SnSi6C7 (R3m) was studied in LAK, where its calculated bandgap equals 1.41 eV.

A 2D sheet of GaSbSe2Te was studied in PBEsol (remark: doubtful: the gap is so narrow that the bands may be crossed or inverted), where its calculated bandgap equals 0.08 eV.

In experiments on AgCl (Fm-3m), the band gap is 3.0 eV. rock-salt AgCl was studied in HSE06, where its calculated bandgap equals 2.40 eV.

Within PW91, a sheet of Bi2Sb2SeTe5 is found to have a calculated bandgap of 0.70 eV.

Within HSE06@PBE, Mg2GeSiO6 (Cc) (biaxially strained by +2.4% in the (010) plane, cell otherwise fixed) is found to have a calculated bandgap of 5.04 eV.

Within PBE, GeSi5 (Pmma) (-2.4% [010] uniaxial strain) (remark: doubtful: the k-points may have missed a band edge, or a crossing of bands) is found to have a calculated bandgap of 0.38 eV.

Al3P2As (P3m1) was studied in GW (G0W0 from PBE), where its calculated bandgap equals 1.98 eV.

AlCuCaSb2 (P3m1) was studied in PBEsol, where its calculated bandgap equals 0.00 eV.

ZrAl2SrO6 (R32) (16 GPa) was studied in GW (G0W0 from PBE), where its calculated bandgap equals 5.49 eV.

Within LDA, LiYSi (P-62m) (-3.6% isotropic strain within the (0001) plane) is found to have a calculated bandgap of 0.00 eV.

Ta3Mo2C5 (Immm) (+2% biaxial strain in the (100) plane) was studied in r2SCAN+SOC, where its calculated bandgap equals 0.00 eV.

Within HSEsol, LaCN (C2/m) is found to have a calculated bandgap of 0.89 eV.

Within LDA, GeSb2Te4 (R-3m) (-0.75% uniaxial strain along [1-100]) is found to have a calculated bandgap of 0.00 eV.

VTa3Se10 (Cm) was studied in PBE, where its calculated bandgap equals 0.00 eV.

Within LAK, ZrPbO3 (Amm2) (-1.6% isotropic strain within the (001) plane) is found to have a calculated bandgap of 3.30 eV.

Experiment gives unstrained La2O3 (P-3m1) a band gap of 6.0 eV (indirect, approximate). La2O3 (P-3m1) (biaxially strained by +2.4% in the (10-10) plane, cell otherwise fixed) was studied in HSE06@PBE, where its calculated bandgap equals 5.67 eV.

Within HSE06@PBE, KGe3P3 (Pmc2_1) is found to have a calculated bandgap of 1.63 eV.

ZrHfPb2O6 (P4/mmm) was studied in HSE06@PBE, where its calculated bandgap equals 3.52 eV.

As measured, CsPbBr1.5Cl1.5 (alloy, Pnma) has a band gap of 2.72 eV. Within HSE03, Pb2Cs2Cl3Br3 (Pmmm) is found to have a calculated bandgap of 2.07 eV.

SrCsBr3 (Pm-3m) (using the CsCaBr3 cell parameters) was studied in HSE06@PBE, where its calculated bandgap equals 5.71 eV.

MgCaOS (R3m) was studied in LAK, where its calculated bandgap equals 3.17 eV.

Within r²SCAN, Ba2PbSnO6 (P4/mmm) is found to have a calculated bandgap of 0.00 eV.

HfFe2CaO6 (R32) (6 GPa) was studied in PBEsol, where its calculated bandgap equals 0.00 eV.

Within HSE06, Hf4Se3S5 (Cm) (Cm ordered phase, 58% dissimilar pairs) is found to have a calculated bandgap of 1.20 eV.

Within HSE03, a 2D sheet of TiSe2 is found to have a calculated bandgap of 0.00 eV.

Within LDA, NbInS4 (R-3m) is found to have a calculated bandgap of 0.00 eV.

Al4PAsSb2 (Cm) was studied in PBE+D3(BJ), where its calculated bandgap equals 0.50 eV.

Experimentally, Mo2Se3Te (alloy, P63/mmc) has an optical gap of 1.42 eV (1 layer, photoluminescence peak). Mo2Se3Te (Pmm2) (biaxially strained by -2.25% in the (010) plane, cell otherwise fixed) was studied in HSE06@PBE, where its calculated bandgap equals 0.91 eV.

Measurements on Si0.5Ge0.5 (alloy, amorphous) find an optical gap of 1.45 eV (film, hydrogenated a-Si,Ge:H, about 50 at.% Ge, glow discharge, Tauc plot). Within SCAN, SiGe (R3m) is found to have a calculated bandgap of 0.57 eV.

Measurements on unstrained ZrS2 (C6, P-3m1) find a band gap of 1.68 eV (indirect). Within HSE06@PBE, ZrS2 (P2_1/c) (+2.4% isotropic strain within the (001) plane) is found to have a calculated bandgap of 1.73 eV.

Ti2ZrBa3O9 (P4mm) was studied in PBE0, where its calculated bandgap equals 3.97 eV.

Within revTPSS, Mo2WTaP4 (Amm2) is found to have a calculated bandgap of 0.00 eV.